At the HISS level, In2PdNi [P4/mmm] shows an elastic Debye temperature θD of 290.2 K.

According to DFT (LDA), Cu₂CdSiS₄ [I4̄2m, No. 121] has a cell volume per atom of 18 Å³ per atom. When Cu2CdSiS4 (Pmn21) is measured, the volume is 19.24 Å³/atom (diffraction).

According to DFT-PBEsol, Ba₃Ta₂O₈ [R3̄m, No. 166] has a mean electronic dielectric constant ε∞ of 3.777, a mean long-wavelength refractive index of 1.943 and an optical anisotropy Δn (ne − no) of 0.035.

According to PET-MAD-S 1.6 (machine-learned potential), InB₂P₂Sb [P3m1, No. 156] has a formation energy per atom of 0.1 eV/atom.

At the DFT (LDA) level, trilithium phosphate (Li₃PO₄) [P3̄m1, No. 164] shows a calculated E_gap of 5.5 eV. In experiments on Li3PO4 (Pnma), the optical gap is 8.16 eV (single crystal, 293 K, optical absorption edge at K = 100 cm-1).

At the SevenNet-0 (machine-learned potential) level, ScTaP₂ [P4/mmm, No. 123] shows a min. optical phonon freq. at Γ (imag. as negative) of -33.97 cm-1.

According to DFT (LDA), Ag₂HgPbS₂TeSe [P1, No. 1] (remark: doubtful: it includes the strain energy of another functional's geometry) has a formation energy per atom of -0.1 eV/atom.

According to DFT-r2SCAN, MnCo₄Ga₃ [R3̄m, No. 166] has an a of 4.034 angstrom, a lattice parameter c of 19.81 angstrom, a volumetric mass density of 8.919 g/cm³, a mean distance to the closest neighbouring atom of 2.450 angstrom, a minimum distance from Mn to its nearest neighbors of 2.483 angstrom and a first-shell Mn bond distance (max.) of 2.508 angstrom.